PBE0@PBE gives diamond cubic Si (space group Fd-3m) a calculated band gap of 1.71 eV. In experiments on it, the band gap is 1.1 eV (diamond cubic). PBEsol gives the (100) surface of alpha-PbO2 (space group Pbcn) (5.1 Å film) a calculated band gap of 0.54 eV. Experimentally, bulk PbO2 (β, P42/mnm) has an optical gap of 1.7 eV. PBEsol+D3(BJ) predicts that skippenite (Bi2Se2Te) (space group R-3m) has a calculated band gap of 0.50 eV. As measured, Bi2Se2Te (alloy, R-3m) has a band gap of 0.25 eV (ARPES at 10-80 K). PBE0 gives In3GaAlP2As3 (space group Cm) a calculated band gap of 1.87 eV.